Calculated properties

With r2SCAN, we obtain for the (100) surface plane of orthorhombic Ag2S2SnTe (space group Cmc21, no. 36) (12.3 Å thick film) a theoretical minimum direct band gap of 1.376 eV. Calculations on neutral Vac_Sr in monoclinic BaO4SiSr (space group P21/m, no. 11) (supercell size: 28 atoms) with N12 yield a total spin moment m_s of the cell of 2 μB and a max. atomic spin moment m_s of 0.523 μB. Calculations on triclinic AsGaInP (space group P1, no. 1) with HSE06 yield an average volume per atom of 25.5 Å³ per atom. Calculations on the (001) surface plane of tetragonal Fe3Pt2 (space group I4/mmm, no. 139) (9.2 Å thick film) with r2SCAN yield a net magnetization of 2.08 Bohr magnetons per atom. Calculations on hexagonal Cr6Ge6Zr (space group P6/mmm, no. 191) with HSE06 yield a theoretical band-gap energy of 0.00 eV. Calculations on monoclinic SbSc6Se5 (space group C2/m, no. 12) with r2SCAN yield a unit-cell parameter a of 6.793 Å, a b-axis lattice constant of 11.76 Å, a c-axis length of 6.788 Å, a crystal density of 5.109 g/cm^3, a mean NN distance of 2.729 Å and an average distance from Sb to its 6 nearest neighbors of 2.859 Å. With HSE06, we obtain for the (100) surface plane of orthorhombic La3Sn2Zn2 (space group Immm, no. 71) (8.9 Å thick film) a theoretical band-gap energy of 0.00 eV. Calculations on neutral S_W (3-fold site) in monoclinic S5Te3V2W2 (space group Pm, no. 6) (24-atom cell, μ_i = μ_i(pure element)) with rVV10 yield a defect formation enthalpy ΔH_f of 2.28 eV. Calculations on a (11-20) film of Al2CaPt (roughly 9 angstroms thick, using the ordered phase's crystallographic axes, outermost aluminum atoms replaced by indium) with TASK yield a density of states N(E) averaged over approximately E_F ± 0.2 eV of 0.438 states/eV per atom. Calculations on cubic Br3Ca3P (space group Pm-3m, no. 221) with HSE06 yield a theoretical band-gap energy of 2.60 eV. With r2SCAN+rVV10, we obtain for the (100) surface plane of tetragonal LaNiP2Rh (space group P4/nmm, no. 129) (8.1 Å thick film) a vacuum work function of 3.99 eV. Calculations on Br_S (site 5 of 5) in monoclinic S5SeSn4Te2 (space group Pm, no. 6) (1-in-10 replacement) with rVV10 yield a density of states N(E) averaged over approximately E_F ± 0.4 eV of 0.362 states/eV per atom. Calculations on tetragonal Ag2Mg3Rh (space group P4/mmm, no. 123) with r2SCAN yield a unit-cell parameter a of 3.185 Å and a c-axis length of 9.982 Å. In the lab, FeVO4 (Cmcm) shows a volume of 11.86 Å³/atom (diffraction). With PBEsol, we obtain for wolframite-type FeVO4 (space group P2/c) (remark: not the ground state) an average volume per atom of 9.7 Å³ per atom. With SevenNet-0 (machine-learned potential), we obtain for Sn_W in tetragonal Ge2W (space group I4/mmm, no. 139) (1-in-9 replacement) a ΔE_sub of 1.94 eV. With LDA, we obtain for Si_Ga (site 3 of 4) in rhombohedral As2Ga4In3P5 (space group R3m, no. 160) (1-in-12 replacement) (remark: doubtful: it includes the strain energy of another functional's geometry) a ΔE_sub of 1.18 eV. With vdW-DF-cx, we obtain for the (001) surface plane of monoclinic Cu2Na2S4Zr (space group C2/m, no. 12) (19.5 Å thick film) a valence band maximum below the vacuum level of 2.83 eV. With HSE06, we obtain for the (100) surface plane of tetragonal Hf2NiSi2 (space group P4/mbm, no. 127) (9.2 Å thick film) a density of states N(E) averaged over approximately E_F ± 0.2 eV of 0.350 states/eV per atom. Calculations on the (001) surface plane of orthorhombic B4Co2Ta (space group Immm, no. 71) (12.4 Å thick film) with r2SCAN yield a specific surface energy of 2.79 J m-2. With optPBE-vdW, we obtain for Ge_In in tetragonal Ca2Cu3Ga4In (space group P-4m2, no. 115) (1-in-4 replacement) (remark: doubtful: it includes the strain energy of another functional's geometry) a ΔE_sub of -0.20 eV. With r2SCAN+rVV10, we obtain for the (110) surface plane of tetragonal AuMg4Pd5 (space group P4/mmm, no. 123) (4.5 Å thick film) (remark: doubtful) a density of states N(E) averaged over approximately E_F ± 0.2 eV of 0.279 states/eV per atom. With r2SCAN+D3(BJ)-ATM, we obtain for the (100) surface of Sr2CuOsO6 (space group I4/m) (10.7 Å film) a net magnetization of 0.20 Bohr magnetons per atom. With TASK, we obtain for Hg_Al in orthorhombic Al2BiO8Sb (space group Cmmm, no. 65) (1-in-4 replacement) (remark: doubtful) a total spin moment m_s of the cell of 0.499 μB and a max. atomic spin moment m_s of 0.113 μB. Calculations on the (100) surface plane of monoclinic CdSnTe4Zn2 (space group C2/m, no. 12) (6.8 Å thick film) with r2SCAN yield a density of states N(E) averaged over approximately E_F ± 0.2 eV of 0.191 states/eV per atom. With PBEsol, we obtain for a (110) film of Al4BaGa2 (roughly 9 angstroms thick, using the ordered phase's crystallographic axes, outermost gallium atoms replaced by silicon) a theoretical band-gap energy of 0.00 eV. Calculations on cubic InPtZr (space group F-43m, no. 216) with HSE06 yield a theoretical band-gap energy of 0.00 eV. With OFR2, we obtain for MgAu3Cu (space group C2/c) a density of states N(E) averaged over approximately E_F ± 0.4 eV of 0.296 states/eV per atom. Calculations on Se substituting for Te (site 3 of 7) in Cd5Hg2Te7 (space group Cm) (1 in 21) with r2SCAN+D3(BJ) (remark: doubtful: it includes the strain energy of another functional's geometry) yield a ΔE_sub of -0.27 eV. Calculations on PuPt (space group Cmcm) with LDA yield a density of states N(E) averaged over approximately E_F ± 0.4 eV of 3.300 states/eV per atom, a spin polarization around the Fermi energy of 84.84 % and a max. atomic spin moment m_s of 4.771 μB. With PBEsol, we obtain for the (110) surface of Ta5W4Al (space group P4/mmm) (4.6 Å film) a vacuum work function of 4.75 eV. With HSE06, we obtain for RuPt2Al4 (space group R-3m) a density of states N(E) averaged over approximately E_F ± 0.2 eV of 0.213 states/eV per atom. In experiments on bulk Li2WO4 (R-3), the optical gap is 3.5 eV (indirect-transition Tauc fit, Kubelka-Munk Tauc plot). With HSE06, we obtain for the (001) surface of Li2WO4-IV (space group C2/c) (12.5 Å film) a theoretical band-gap energy of 5.45 eV.